Simulation summary

| formula | symmetry | system | theory | result | experiment |
|---|---|---|---|---|---|
| BaCl2·2H2O | No. 129 | - | HSE | computed band-gap energy 6.19 eV | - |
| OsAsTe | Fdd2 | - | HSE | computed band-gap energy 1.95 eV | - |
| ramsdellite TiO2 | Pnma | no spin | r2SCAN+U | incompressibility 91 GPa | TiO2 (Pnma): bulk modulus = 309 GPa (quasi-hydrostatic compression in a laser-heated diamond anvil cell) |
| zinc blende mercury(II) sulfide | - | - | GGA-PBE | formation energy per atom -0.15 eV per atom | formation enthalpy = -53.6 kJ/mol (metacinnabar, 298 K) |
| ScNbCo2Sb2 | No. 8 | - | GGA-PBE | formation energy per atom -0.62 eV per atom | - |
| YCuCl4 | Pc | - | HSE | computed band-gap energy 4.13 eV | - |
| La2Os2I | No. 194 | - | r2SCAN+rVV10 | density 9.12 g cm⁻³; formation energy ΔEcp relative to the most competing phases -44 meV per atom; electronic DOS g(EF) 0.88 per eV per atom | - |
| cadmium carbodiimide | No. 166 | - | HSE | net magnetization 0.00 μB per atom | - |